Computed values

PBEsol run on GaAlPSb in #160, carbon replacing phosphorus, site fraction 1/7 finished: energy of substitution = 2.38 eV
PBE run on ZrSi2N4 in #6, neutral native silicon interstitial, 28-atom simulation cell finished: computed largest energy gap near the Fermi level = 0.536 eV, computed energy gap between occupied and unoccupied states = 0.311 eV
PBE run on AlAs, neutral native aluminum interstitial, in the aluminum-rich limit, using a cell of 54 atoms (remark: doubtful: it includes the strain energy of another functional's geometry) finished: formation enthalpy = 3.53 eV
PET-OMat-S (machine-learned potential) run on PbGeO4 in #31, neutral lead vacancy defect, 24-atom cell, chemical potentials of the pure elements finished: formation enthalpy = 7.92 eV
PBE run on Si7Ge in Cm finished: frequency of the highest optical mode at Γ in the computed cell = 489.9 1/cm, alloy formation energy referenced to the P63/mmc phases of germanium and silicon = 9.599 meV atom⁻¹
rev-vdW-DF2 run on ZrSn2S6 in #12, two-dimensional crystal, 2-layer stack finished: computed minimum direct band gap = 1.192 eV
PBE run on MnP-type VS(001) surface, 11.4 Å thick finished: computed band gap = 0.00 eV
LDA run on Al3GaN4 in Pm-3m, Mg substituting for Ga, 1 in 4 finished: computed largest energy gap near the Fermi level = 2.959 eV, computed energy gap between occupied and unoccupied states = 0.000 eV [experiment: Al3GaN4 (alloy, P63mc): band gap = 5.2 eV (film, doped, 295 K, photoluminescence)]
MEAM (force field) run on awaruite (Ni3Fe), (111) surface plane, 4.1 Å thick finished: surface energy = 1.92 J m⁻²
RPBE run on BeCdSn2P4 in I-4 finished: CBM effective mass = 0.10 m₀
PBEsol run on InP(110) surface, 16.6 Å thick finished: electron affinity = 4.21 eV [experiment: electron affinity = 4.4 eV ((110) face, derived from the photoelectric threshold)]
MACE-MPA-0 (machine-learned potential) run on ordered ZnS0.5Se0.5 in #156, neutral zinc vacancy defect (next to 1 S and 3 Se), 36-atom cell, chemical potentials of the pure elements finished: formation enthalpy = 2.73 eV
LDA run on ordered Hf0.5Zr0.5S2 in #12, two-dimensional crystal, 4-layer stack finished: computed band gap = 0.85 eV
PBE run on SnSe2 in #122, phosphorus replacing selenium, site fraction 1/20 finished: unit-cell edge length a = 6.215 Å, lattice parameter c = 10.56 Å, ⟨d⟩ from the doped site to its 2 NNs = 2.549 Å, relative change in volume per atom = -1.782 %
PBE+D3(BJ) run on PtS2 in #164, two-dimensional crystal, 3-layer stack finished: computed minimum direct band gap = 1.113 eV
PBE run on ordered W0.5Mo0.5O3 in #99, niobium replacing molybdenum, site fraction 1/4 finished: unit-cell edge length a = 5.342 Å, lattice parameter c = 4.081 Å, ⟨d⟩ from the doped site to its 5 NNs = 1.936 Å, relative change in volume per atom = 1.037 %
LDA run on CoCuAl2 in P4/mmm finished: DOS within ~0.2 eV of EF = 0.510 states/eV per atom, mean magnitude of the group velocity on the Fermi surface = 4.438 10⁵ m/s, maximum atom-resolved spin moment = 0.001 Bohr magnetons
PBEsol run on GaAlAsP in Cm finished: average volume per atom = 21.5 Å^3/atom
RPBE run on Sb2Te3, two-dimensional crystal finished: IP = 4.96 eV
PBEsol run on ThCu2(11-20) surface in #191, 10.8 Å thick finished: surface energy = 1.72 J m⁻²
PBE run on Na3LiBrCl3 in #160 finished: total (electronic + ionic) dielectric constant = 4.1
PBE run on NaLiTaNbO6 in #146 finished: ρ_calc = 5.682 g/cc, mean distance to the closest neighbouring atom = 1.983 Å, unit-cell edge length a = 5.389 Å, lattice parameter c = 13.94 Å, Li–neighbour distance averaged over the 6 closest atoms = 2.239 Å, Na–neighbour distance averaged over the 6 closest atoms = 2.434 Å
PW91 run on TaW2(001) surface in #69, 20.4 Å thick finished: DOS within ~0.2 eV of EF = 0.554 states/eV per atom
SevenNet-l3i5 (machine-learned potential) run on Ru4Ge3Si in R3, neutral Ru-on-Si antisite, 32-atom cell, from the pure elements finished: formation enthalpy = 1.86 eV
PBE run on ordered Sc0.5Ga0.5N(11-20) surface in #156, 8.4 Å thick finished: electron affinity = 2.15 eV
r2SCAN run on YIn3N4 in #221, oxygen replacing nitrogen (next to 6 In), site fraction 1/16 finished: DOS within ~0.4 eV of EF = 0.051 states/eV per atom
rev-vdW-DF2 run on Ga6Te3SeS2, two-dimensional crystal (remark: doubtful) finished: IP = 5.50 eV
MACE-MPA-0 (machine-learned potential) run on Co2PtPdSi4 in #6, neutral cobalt vacancy defect (next to 2 Co, 2 Pt and 6 Si), 32-atom cell, chemical potentials of the pure elements finished: formation enthalpy = 1.71 eV
PBE run on LiTi2O4 in #141, iron replacing lithium, site fraction 1/4 finished: unit-cell edge length a = 5.989 Å, lattice parameter c = 8.484 Å, ⟨d⟩ from the doped site to its 4 NNs = 1.995 Å, relative change in volume per atom = 0.878 %
PBE run on CrFeTe2 in P3m1, In substituting for Fe (site 3 of 3), 16.7% In finished: ⟨d⟩ from the doped site to its 8 NNs = 3.510 Å, relative change in volume per atom = 6.411 %
PBEsol run on RuCoAl4(11-20) surface in #166, 4.1 Å thick finished: work function = 4.31 eV
r2SCAN run on Na2ThF6 in #189 finished: unit-cell edge length a = 5.947 Å, lattice parameter c = 3.822 Å, ρ_calc = 5.560 g/cc, mean distance to the closest neighbouring atom = 2.266 Å, shortest interatomic distance = 2.259 Å